compound	symmetry	system	theory	remark	result	experiment
InGa2BSb4	Pm	+1% biaxial strain in the (001) plane	MS-B86bl	doubtful: the average over energy may be far from the value at the Fermi level itself, and can even change the other way	density of states within about 0.2 eV of the Fermi energy 0.053 states/eV per atom	-
Ga$_{2}$AlBN$_{4}$	P-42m, #111	-0.75% biaxial strain in the (001) plane	HSE	-	computed E$_{g}$^dir 4.314 eV	-
Ru$_{2}$CoAl$_{3}$	P4/mmm, #123	-	MS0	-	density of states within about 0.2 eV of the Fermi energy 0.582 states/eV per atom	-
N3Cl	Cmc21	at 2 GPa	r²SCAN+D3(BJ)	without LO-TO splitting	top zone-centre optical mode 2189 1/cm	-
LiCa2AgI6	R3	-	GGA-PBEsol	-	frequency of the lowest Γ-point optical mode (negative values denote imaginary frequencies) 33.52 1/cm; one-third of the trace of the high-frequency dielectric tensor 4.541; polarization-averaged long-wavelength refractive index 2.131; n$_{e}$ − n$_{o}$ 0.012	-
PtS	P4$_{2}$/mmc, #131	-	HISS	-	volume per atom 18 Å³ per atom	volume 18.36 Å³/atom (diffraction)
Sn$_{3}$Ge$_{8}$C	P3m1, #156	-	DFT-LDA	-	bulk modulus B$_{0}$ 67 GPa	-
TaSb$_{2}$	P4/nmm, #129	-	GGA-PBEsol	-	volume per atom 22 Å³ per atom	-
Mg$_{5}$ZnS$_{2}$Te$_{4}$	P3m1, #156	+2.4% biaxial strain in the (0001) plane	PET-MAD-S 1.6 (machine-learned potential)	-	strain-induced change in total energy 7.853 meV/atom; mean in-plane stress σ$_{∥}$ (positive = tensile) 1.771 GPa	-
cubic BaMoO$_{3}$	-	-2% uniaxial strain along [111]	SG4	-	density of states within about 0.2 eV of the Fermi energy 0.361 states/eV per atom; strain-induced change in total energy 3.868 meV/atom; uniaxial stress (tension positive) -4.691 GPa	-
Pd$_{3}$TeSe$_{5}$	P3m1, #156	on the lattice of Pt3TeSe5	r²SCAN+D3(BJ)	-	frequency of the lowest Γ-point optical mode (negative values denote imaginary frequencies) 23.23 1/cm	-
Ag$_{3}$SiF$_{7}$	Cm, #8	-	WC	-	computed band gap 1.1 eV	-
LiRhS$_{2}$	P-3m1, #164	+3% shear strain between [0001] and [1-100]	r²SCAN+D3(BJ)	-	frequency of the lowest Γ-point optical mode (negative values denote imaginary frequencies) 170.6 1/cm; one-third of the trace of the high-frequency dielectric tensor 12.02; polarization-averaged long-wavelength refractive index 3.467	-
BaLaNi$_{2}$Bi$_{2}$	P-3m1, #164	-	GGA-PBEsol	-	volume per atom 26 Å³ per atom	-
CaAu$_{5}$Zn	I-4m2, #119	-	GGA-PBEsol	-	heat of formation -0.4 eV per atom	-
ordered Ge$_{0.625}$Si$_{0.375}$	R3m, #160	-	GFN1-xTB (tight binding)	-	volume per atom 23 Å³ per atom	-
LaYSn$_{2}$	Amm2, #38	-	HSE	doubtful: it includes the strain energy of another functional's geometry	heat of formation -0.9 eV per atom	-
10H-SiC	P3m1, #156	at 16 GPa	DFT-LDA	-	computed E$_{g}$^dir 3.149 eV	SiC (cubic, F-43m) at ambient pressure: smallest direct gap 6.0 eV (300 K)
GaNbO4	C2/m	-	HSE06+BSE	-	E$_{b}$ (lowest direct exciton) 1.010 eV; energy of the lowest optically active exciton 4.671 eV; n$_{BSE}$(589 nm) 2.154	-
HfZr$_{2}$S$_{6}$	C2/m, #12	-	GGA-PBEsol	-	conduction-band effective mass 0.52 mₑ	-
Na$_{2}$AcLaSe$_{4}$	P2/m, #10	on the lattice of Na2AcYSe4	GGA-PBEsol	-	static dielectric constant κ 14	-
Lu$_{10}$PN	P2/m, #10	-	PET-OMAD-S (machine-learned potential)	-	heat of formation -0.5 eV per atom	-
LaRu$_{2}$SiAs	I4mm, #107	+0.5% biaxial strain in the (001) plane	HSE	-	frequency of the lowest Γ-point optical mode (negative values denote imaginary frequencies) 119.3 1/cm	-
BaAg$_{2}$GaS$_{4}$	I-42m, #121	-	vdW-DF3-opt2	-	heat of formation -0.9 eV per atom	-
Ag$_{6}$AsPS$_{8}$	Pm, #6	-0.8% uniaxial strain along [100]	GGA-PBEsol	-	frequency of the lowest Γ-point optical mode (negative values denote imaginary frequencies) 27.07 1/cm	-
Nb	Fddd, #70	at 6 GPa	GGA-PBEsol	-	density of states within about 0.2 eV of the Fermi energy 1.063 states/eV per atom; ⟨v$_{F}$⟩ 5.854 10⁵ m/s	-
LaInSi$_{2}$	P-3m1, #164	-3% biaxial strain in the (11-20) plane	GGA-PBEsol	-	density of states within about 0.2 eV of the Fermi energy 0.328 states/eV per atom; strain-induced change in total energy 16.75 meV/atom; mean in-plane stress σ$_{∥}$ (positive = tensile) -3.908 GPa	-
ordered Pt$_{2}$Ge$_{0.5}$Si$_{0.5}$	P4mm, #99	-	DFT-LDA	-	heat of formation -0.4 eV per atom	-
GeO$_{2}$	Pa-3, #205	-	DFT-LDA	-	frequency of the lowest Γ-point optical mode (negative values denote imaginary frequencies) 184.7 1/cm	-
InAl$_{2}$P$_{2}$Sb	Cm, #8	-	PET-OMat-S (machine-learned potential)	-	heat of formation -0.3 eV per atom	-
ordered Sn$_{0.5}$Ge$_{0.5}$C	Cmmm, #65	-	GGA-PBEsol	-	static dielectric constant κ 12	-
Ba$_{4}$SrAu$_{2}$S$_{2}$O$_{6}$	C2/m, #12	-	r²SCAN	doubtful: the cell and its end members may not have kept one structure	ΔH$_{mix}$ relative to Ba$_{4}$SrAu$_{2}$O$_{8}$ (I4/mmm) and Ba$_{4}$SrAu$_{2}$S$_{8}$ (I4/mmm) 73.45 meV/atom	-